Computed values

According to PET-OMat-S (machine-learned potential), ZrTiAl<sub>6</sub> [I4mm, No. 107] (superlattice, 1/1 stacking) has a volume per atom of 17 A^3/atom.
At the DSH level, Ga2VPO8 [P-4] (1 + 1 superlattice) shows an onset of the high-absorption region (α ≥ 10/μm) of 8.308 eV, a reflectance at 589 nm of 4.238 %, an index of refraction at 589 nm of 1.518, an imaginary refractive index (589 nm) of 0.000, an index of refraction at 193 nm of 1.657 and an imaginary refractive index (193 nm) of 0.000.
According to r²SCAN, BaCuBi [P63/mmc] has a heat of formation of -0.7 eV atom⁻¹.
At the SevenNet-0 (machine-learned potential) level, chalcopyrite CuInS<sub>2</sub> [I-42d, No. 122] shows a heat of formation of -0.5 eV atom⁻¹. When it is measured, the formation enthalpy is -221.7 kJ/mol, or -0.5744 eV/atom.
According to PET-OMAD-S (machine-learned potential), BaCaSi4 [P6/mmm] (1 + 1 superlattice) has a heat of formation of -0.4 eV atom⁻¹.
According to GGA-PBEsol, KNaNb2O6 [P4mm] (2 + 2 superlattice) has a median photon energy of the optical transitions of 5.346 eV.
According to HSE, MgMnMo<sub>2</sub>O<sub>8</sub> [P-1, No. 2] (superlattice, 2/2 stacking) (remark: not the ground state) has a largest local spin magnetic moment μ<sub>spin</sub> of 4.494 Bohr magnetons.
According to CHGNet 0.3.0 (machine-learned potential), sphalerite-type CdSe has a longitudinal sound speed in the polycrystalline material of 3.586 km s⁻¹, an aggregate shear-wave velocity V<sub>S</sub> of 1.602 km s⁻¹ and an elastic Debye temperature θ<sub>D</sub> of 173.4 K. Experiment gives CdSe (P63mc) a longitudinal speed of sound of 3.86 km/s (300 K), a transverse speed of sound of 1.622 km/s (polycrystal, 295 K, ultrasonic pulse-echo) and a Debye temperature of 180 K.
At the GGA-PBEsol level, BaSrCd2Sb4 [P4mm] (3 + 3 superlattice) shows a heat of formation of -0.6 eV atom⁻¹.
At the MS-B86bl level, Fe<sub>3</sub>Co<sub>3</sub>Pt<sub>2</sub> [Pmm2, No. 25] (superlattice, 1/1 stacking) shows a mean density of states in a window of roughly ±0.4 eV centred on E<sub>F</sub> of 0.928 states/eV per atom, a spin polarisation near the Fermi level of -58.15 % and a largest local spin magnetic moment μ<sub>spin</sub> of 2.796 Bohr magnetons.
According to GGA-PBEsol, YLuCr2O8 [Pmma] (2 + 2 superlattice) has a volume per atom of 13 A^3/atom.
According to HSE, Ca<sub>2</sub>Rh<sub>2</sub>SiGeN<sub>2</sub> [P4mm, No. 99] (superlattice, 1/1 stacking) has a mean density of states in a window of roughly ±0.4 eV centred on E<sub>F</sub> of 0.143 states/eV per atom.
According to r²SCAN, LaSc<sub>3</sub>As<sub>2</sub>P<sub>2</sub> [Cmmm, No. 65] (superlattice, 1/1 stacking) has a density ρ of 4.585 g/cm³, a nearest-neighbor distance averaged over all atoms of 2.746 angstrom, a cell length a of 7.904 angstrom, a lattice constant b of 11.25 angstrom, a c-axis lattice parameter of 3.955 angstrom and an average distance from As to its 6 nearest neighbors of 2.803 angstrom.
According to PBEsol+DMFT, Nb<sub>2</sub>Co<sub>4</sub>AlGa [P4/mmm, No. 123] (superlattice, 1/1 stacking) has a largest lasting magnetic moment of any d shell in the paramagnetic regime of 0.547 Bohr magnetons, a max. instantaneous d moment of 1.700 Bohr magnetons and a ratio of the quasiparticle effective mass to the band mass of 2.005.
At the HSE level, AlGaTeSSe [Cc, No. 9] (superlattice, 1/1 stacking) shows a heat of formation of -0.8 eV atom⁻¹.
According to r²SCAN, YZn2Al2 [P4/nmm] has a computed energy band gap of 0.0 eV.